Task: estimate the DFT-HSE06 result for the (010) face of Na2TlAs [P21/m] (6.8 Å film).
Answer: calculated minimum vertical band gap 1.186 eV

Q: What does DFT-r2SCAN give for Zn substituting for Al in TiNi2Al [P63/mmc] (1 in 8)?
A: The ΔE_sub is 1.06 eV.

Q: What does DFT-PBEsol give for the (110) face of barium zinc oxysulfide [Pca21] (10.2 Å film)?
A: The calculated E_g is 1.96 eV.
As measured, bulk BaZnOS (orthorhombic) has a band gap of 3.9 eV.

Q: What does WC give for a neutral Hf-on-P antisite in HfPd2P2 [P-3m1] (30-atom cell, from the pure elements) (remark: doubtful: it includes the strain energy of another functional's geometry)?
A: The formation energy E_f is 2.01 eV.

Q: What does DFT-r2SCAN give for Sr3InAlSi2 [Imm2]?
A: The average DOS within approximately ±0.2 eV of the Fermi level is 0.266 states/eV per atom.

Q: What does DFT-r2SCAN give for Mg substituting for Ag in WPt6Ag [P4/mmm] (1 in 4)?
A: The ΔE_sub is -2.33 eV.

Task: estimate the DFT-HSE06 result for a slab cut parallel to the (100) plane of RbCaSb (about 11 Å thick, with Sr for the outermost Ca).
Answer: calculated E_g 1.35 eV

Q: What does DFT-r2SCAN give for a neutral Ba-on-Bi antisite in BaAgBiS3 [P21/m] (24-atom cell)?
A: The mean outward relaxation of the nearest neighbours around the defect is 0.171 Å and the maximum host-atom displacement Δr_max is 0.242 Å.

Task: estimate the DFT-r2SCAN result for the (100) face of TiAl3N4 [I4/mmm] (10.3 Å film).
Answer: average DOS within approximately ±0.2 eV of the Fermi level 0.326 states/eV per atom

Task: estimate the BEEF-vdW result for Si substituting for Ge (site 1 of 3) in Sr2Ir3CuGe4 [C222] (1 in 12).
Answer: average DOS within approximately ±0.4 eV of the Fermi level 0.586 states/eV per atom

Task: estimate the rMS-RPBEl result for a neutral O vacancy (site 2 of 3) in tavorite-type HFeSO5 [C2/c] (32-atom cell) (remark: not the ground state).
Answer: M_tot per cell 20 μB and largest atomic spin magnetic moment 4.187 μB

Q: What does DFT-HSE06 give for LaY2RhPd2Sn3 [Amm2] (remark: doubtful: it includes the strain energy of another functional's geometry)?
A: The ΔH_f is -1.12 eV/atom.

Q: What does DFT-PBEsol give for the (11-20) face of FrZnBi [P-6m2] (4.7 Å film)?
A: The conduction band minimum below the vacuum level is 2.24 eV.

Q: What does DFT-r2SCAN give for the (100) face of ZrMn2P2 [I4/mmm] (7.6 Å film) (remark: doubtful)?
A: The average DOS within approximately ±0.2 eV of the Fermi level is 0.937 states/eV per atom.

Task: estimate the PET-OMAD-S+D3(BJ) (machine-learned potential) result for CuC2NH2Br [P-1].
Answer: mean atomic volume 12.5 Å³ per atom
In experiments on it, the volume is 13.89 Å³/atom (120 K, diffraction).

Task: estimate the DFT-HSE06 result for Sr3Mn2NiO9 [P-3m1].
Answer: calculated E_g 0.00 eV